When the (100) surface of NbReSi4 in C2/m (7.9 Å film) is calculated with GGA-PBEsol, the calculated band gap is 0.00 eV.

We ran PBE0@PBE on YInAl2O6 in No. 44 and found that its calculated band gap is 4.54 eV.

When the (001) surface plane of galena (PbS) in No. 225 (17.7 Å thick film) is calculated with GGA-PBE, the calculated band gap is 1.11 eV. Experiment gives bulk PbS (galena, Fm-3m) a band gap of 0.4 eV.

We ran BLYP on zinc-blende AlAs and found that its calculated band gap is 1.75 eV. In the lab, AlAs (F-43m) shows a band gap of 2.2 eV (298 K).

We ran GGA-PBEsol on the (11-20) surface plane of ordered Mg0.5Cd0.5Se in No. 156 (4.3 Å thick film) and found that its calculated band gap is 2.55 eV.

We ran GGA-PBEsol on orthorhombic PdS2 in Pbca and found that its calculated band gap is 0.00 eV. When PdS2 (Pbca) is measured, the band gap is 0.7 eV.

We ran SCAN on B2NP in No. 156 and found that its calculated band gap is 0.50 eV.

We ran GGA-PBEsol on a 2D sheet of ScSbSeTe2 and found that its calculated band gap is 0.78 eV.

When MnFeTe2 in No. 115 is calculated with rev-vdW-DF2, the calculated band gap is 0.00 eV.

When the (11-20) surface plane of ordered In0.5Al0.5N in No. 156 (8.3 Å thick film) is calculated with GGA-PBE, the calculated band gap is 1.03 eV. As measured, In0.5Al0.5N (alloy, wurtzite, P63mc) has an optical gap of 2.56 eV (film, sputtered on sapphire, degenerate n-type 10^20-10^21 cm-3, Burstein-Moss shifted).

We ran HSE06@PBE on the (10-10) surface plane of wurtzite CdTe in No. 186 (12.1 Å thick film) and found that its calculated band gap is 1.82 eV. Experiment gives CdTe (P63mc) a band gap of 1.47 eV (film, UV-Vis absorption).

When the (11-20) surface plane of wurtzite InN in No. 186 (7.1 Å thick film) is calculated with HSEsol, the calculated band gap is 1.22 eV. In experiments on bulk InN (wurtzite, P63mc), the band gap is 0.7 eV (298 K, approximate).

We ran PBE+D3(BJ) on the (010) surface of InAlB2Sb4 in Cm (6.1 Å film) (remark: doubtful: the gap is so narrow that the bands may be crossed or inverted) and found that its calculated band gap is 0.04 eV.

We ran GGA-PBE on the (11-20) surface plane of wurtzite ZnTe (12.8 Å thick film) and found that its calculated band gap is 1.89 eV. In experiments on ZnTe (P63mc), the optical gap is 3.13 eV (nanostructure, 1.5 nm, (11-20) face, UV-Vis absorption).

We ran optB86b-vdW on the (10-10) surface of Sn2PbS3 in P-3m1 (14.5 Å film) and found that its calculated band gap is 0.75 eV.

We ran PBE0@PBE on ordered Cd0.5Zn0.5S in No. 115 and found that its calculated band gap is 3.06 eV.

We ran GGA-PBE on the (11-20) surface plane of InGaNSb in No. 156 (7.7 Å thick film) and found that its calculated band gap is 0.20 eV.

When the (010) surface plane of HfFeSi in No. 62 (5.9 Å thick film) is calculated with r2SCAN meta-GGA (remark: doubtful), the calculated band gap is 0.00 eV.

When a 2D sheet of Sb2S3 in No. 62 (1 monolayer) is calculated with PBE0@PBE, the calculated band gap is 2.44 eV. In the lab, bulk Sb2S3 (orthorhombic stibnite, Pnma) shows a band gap of 1.7 eV (single crystal, optical absorption).

We ran r2SCAN meta-GGA on the (11-20) surface of Al4PBi2Sb in P3m1 (8.7 Å film) and found that its calculated band gap is 1.20 eV.

We ran HSE06 hybrid DFT on the (11-20) surface plane of PbSnSTe in No. 160 (8.6 Å thick film) and found that its calculated band gap is 1.30 eV.

When Li4ScNbN4 in No. 10 is calculated with HSE06 hybrid DFT, the calculated band gap is 1.84 eV.

We ran DFT-LDA on CuPt-ordered Ga0.5Al0.5As and found that its calculated band gap is 0.68 eV.

When the (010) surface of monoclinic NaOH in P21/m (10.1 Å film) is calculated with HSE06 hybrid DFT, the calculated band gap is 3.97 eV.

When Cs2SiF6 in Fm-3m is calculated with LAK, the calculated band gap is 7.99 eV.

When the (11-20) surface plane of LaY3O6 in No. 156 (3.7 Å thick film) is calculated with r2SCAN+rVV10, the calculated band gap is 3.25 eV.

We ran HSE06@PBE on a 2D sheet of ordered GaTe0.5Se0.5 in No. 164 (1 monolayer) and found that its calculated band gap is 1.92 eV. In the lab, GaTe0.5Se0.5 (alloy, monoclinic, C2/m) shows a band gap of 1.8 eV (nanostructure, photoluminescence).

We ran optB88-vdW on a 2D sheet of TaSe2 in No. 194 (5L) and found that its calculated band gap is 0.00 eV. As measured, bulk TaSe2 (2H, P63/mmc) has a band gap of 0 eV (a metal, no gap).

We ran LAK on PbSbS2Br in No. 12 and found that its calculated band gap is 1.72 eV.

When a (001) film of MgTe (about 12 Å thick) is calculated with HSE06@PBE, the calculated band gap is 1.35 eV.

When TiBr4 in C2/c is calculated with HSE06 hybrid DFT, the calculated band gap is 2.75 eV.

We ran HSE06 hybrid DFT on the (100) surface plane of Ruddlesden–Popper KLaTiO4 (3.8 Å thick film) and found that its calculated band gap is 4.92 eV. Experiment gives bulk KLaTiO4 (P4/nmm) a band gap of 4.09 eV (powder).